RbFeO6I (space group P312); r2SCAN meta-GGA (remark: doubtful); mh* (harmonic average over directions) 3.610 m0
In2GaAlN4 (space group Amm2), +1% uniaxial strain along [100]; GFN1-xTB (tight binding); mean atomic volume 14.7 Å³/atom
orthorhombic Sr3GeO (space group Pnma), +1.2% uniaxial deformation along [010]; r2SCAN meta-GGA; maximum first-shell Sr–neighbour separation r_max 2.598 angstrom; mean transverse normal strain -0.249 %
tetragonal WRu2Zn (space group P4/mmm), in the unit cell of WCo2Zn; HSE06 hybrid DFT; calculated band gap Eg 0.00 eV
tetragonal LuPt3Ge (space group P4mm); r²SCAN-L; density of states within about 0.2 eV of the Fermi energy 0.362 states/eV per atom
tetragonal Ca2Rh (space group I4/mmm); HSE06 hybrid DFT; bulk modulus 31 GPa
orthorhombic WMoPt2 (space group Cmmm); PBEsol+DMFT; maximum PM-phase persistent d-shell moment 0.139 μ_B; largest instantaneous d-shell magnetic moment 1.753 μ_B; m*/m_band 1.056
trigonal Ca2AsI (space group P3m1), +1.12% shear deformation between [0001] and [1-100]; r2SCAN meta-GGA (remark: doubtful); me* 0.76 m0
trigonal NbMo2Se2Te4 (space group P3m1); r²SCAN+rVV10; density of states within about 0.2 eV of the Fermi energy 0.492 states/eV per atom
tetragonal Ag6CdGe (space group P4/mmm); r2SCAN meta-GGA; E_f 0.05 eV per atom
rhombohedral Fe2Se3 (space group R-3), spins antiparallel between neighbouring (10-10) planes; DFT (PBEsol); mean atomic volume 16.0 Å³/atom
orthorhombic PbHgSe2 (space group Amm2), at 1 gigapascals; HSE06 hybrid DFT; density of states within about 0.2 eV of the Fermi energy 0.150 states/eV per atom; average electron speed at the Fermi level 5.609 10⁵ m/s
orthorhombic-I ZrO2, (001) in-plane biaxial strain of -0.8%; PET-OMAD-S (machine-learned potential); mean atomic volume 11.0 Å³/atom [observed: unstrained ZrO2 (P21/c): volume = 11.88 Å³/atom (diffraction)]
Cd6ZnS2Se5 (space group R3m), -3.6% biaxial strain in the (0001) plane; r2SCAN meta-GGA; relative change in the (0001) interplanar spacing 3.104 %
Ca2AgAuAs2 (space group Pmma); PET-OMAD-S (machine-learned potential); mean atomic volume 21.7 Å³/atom
K2O (space group P42/mnm); DFT-LDA; mean atomic volume 23.4 Å³/atom [observed: K2O (Fm-3m): volume = 22.22 Å³/atom (diffraction)]
MgZn3S2Se2 (space group Fmm2); TASK; calculated band gap Eg 3.52 eV
ullmannite-type IrBiSe, ε = +1.6% along [111], all other strain components zero; SevenNet-l3i5 (machine-learned potential); E_strain 2.703 meV atom⁻¹; uniaxial stress σ (positive in tension) 2.465 GPa
tetragonal Hg2Mg3S4Se (space group I-4m2); sX-LDA; calculated band gap Eg 1.94 eV
trigonal Ni5BiIn9 (space group P31m); AM05 (remark: doubtful: it includes the strain energy of another functional's geometry); E_f 0.07 eV per atom
SrO2 (space group Pnma), +1.5% biaxial strain in the (010) plane, other dimensions held; DFT (PBEsol); calculated band gap Eg 2.50 eV
tetragonal IrMn (space group P4/mmm), (001) in-plane biaxial strain of +1%; HISS; calculated band gap Eg 0.00 eV
orthorhombic Pb4SSe2Te (space group Cmme); GFN1-xTB (tight binding); G_VRH 44.88 GPa; E_Hill 117.0 GPa; ω_max(Γ) of the simulation cell 238.4 cm-1; ΔE relative to the I-4m2 configuration -13.32 meV atom⁻¹; polycrystalline Poisson's ratio ν (Hill average) 0.303; vL (polycrystal) 4.204 km/s
tetragonal LaIr2In2 (space group I4/mmm); HSE06 hybrid DFT; density of states within about 0.2 eV of the Fermi energy 0.429 states/eV per atom
SrPtAu4 (space group P-6m2); SevenNet-l3i5 (machine-learned potential); bulk modulus 105 GPa
rhombohedral Na3InCl6 (space group R3), at 4 gigapascals; DFT-LDA; mean atomic volume 21.0 Å³/atom
rhombohedral CdZnSSe (space group R3m); HSE06@PBE; calculated minimum direct energy gap 2.128 eV [observed: Cd0.5Zn0.5S0.5Se0.5 (wurtzite, P63mc): band gap = 2.43 eV (film, 300 K, optical transmission)]
monoclinic NaVO2 (space group P2/c); HSE06 hybrid DFT; net magnetic moment μ 0.00 μB/atom
trigonal CdHgZnTe3 (space group P3m1); DFT-LDA; E_f -0.26 eV per atom
tetragonal CrFe5Al2 (space group I4/mmm); DFT (PBEsol); elastic stiffness coefficient c13 179.8 GPa; elastic stiffness coefficient c33 316.3 GPa; elastic stiffness coefficient c44 158.2 GPa; largest atomic spin magnetic moment 2.271 μ_B; polycrystalline Poisson's ratio ν (Hill average) 0.277; vL (polycrystal) 7.192 km/s
α-ZrSi; r2SCAN meta-GGA; E_f -0.98 eV per atom [observed: formation enthalpy = -37 kcal/mol (FeB type, 298 K)]
trigonal SnAg3Au3In5 (space group P3m1); HSEsol; mean atomic volume 22.0 Å³/atom